Simulation summary

Task: estimate the DFT (PBEsol) result for Mo₃Zr₃Si₂ in R32 (+2% biaxial strain parallel to (0001), zero out-of-plane strain).
Answer: mean distance to the nearest neighbour 2.635 Å, shortest distance from Mo to its first shell of neighbours 2.586 Å and longest distance from Mo to its first shell of neighbours 3.221 Å

Q: What does EAM (force field) give for L12 AgAu3 in Pm-3m (+1.5% biaxial strain in the (001) plane)?
A: The energy relative to the unstrained cell is 1.917 meV/atom and the mean in-plane stress, positive in tension is 1.156 GPa.

Task: estimate the PET-OMat-S (machine-learned potential) result for rutile (titania) (P = 12 GPa).
Answer: volume 10 Å³/atom
As measured, TiO2 (P42/mnm) at ambient pressure has a volume of 10.41 Å³/atom (diffraction).

Task: estimate the PET-OMat-S+D3(BJ) (machine-learned potential) result for In₃PAsSb in Cm.
Answer: formation energy -0.1 eV/atom